First-principles data

ordered GeS0.5Te0.5(11-20) slab [R3m], 8.0-Å-thick slab by PBE → ionization energy 4.79 eV
fluorite cadmium difluoride(111) slab [Fm-3m], 15.8-Å-thick slab by PBEsol (remark: doubtful: it includes the strain energy of another functional's geometry) → surface formation energy 0.45 J/m^2
ordered W0.5Mo0.5Se2 [P-6m2], neutral vacancy on the Se sublattice (next to 3 W), -1.6% biaxial strain in the (0001) plane, 24-atom supercell by HSE06@PBE → computed width of the largest electronic gap close to EF 1.219 eV, computed ε(lowest unoccupied) − ε(highest occupied) 1.219 eV; vs expt.: W0.5Mo0.5Se2 (monolayer, P63/mmc): optical gap = 1.65 eV (monolayer, 12 K, photoluminescence)
In4SbAsP2 [P-42m] by PBE (remark: doubtful) → shear modulus (VRH average) 21.54 GPa, Young's modulus E in the Hill approximation 56.40 GPa, VRH Poisson's ratio 0.309, empirically predicted hardness HV 3.253 GPa, longitudinal sound speed in the polycrystalline material 3.935 km s⁻¹, transverse wave speed cT in a polycrystalline solid 2.069 km s⁻¹
NaAu2CdGe2 [Imm2] by PBE → E_form -0.18 eV atom⁻¹
TiZrCN [P4/mmm] by r2SCAN+rVV10 → density of states within about 0.2 eV of the Fermi energy 0.315 states/eV per atom, average vF 6.433 10⁵ m/s
CdHgBeZnS4 [Cm] by r2SCAN → ρ_calc 5.086 g cm⁻³, ⟨dNN⟩ 2.303 Å, lattice parameter along the a axis 6.685 Å, unit-cell parameter b 11.58 Å, lattice constant c 13.05 Å, ∠(a, c) of the conventional cell 90.10 °
PtPdGeSi [Pmn21], (100) surface, 5.4 Å film by PBE → surface formation energy 1.19 J/m^2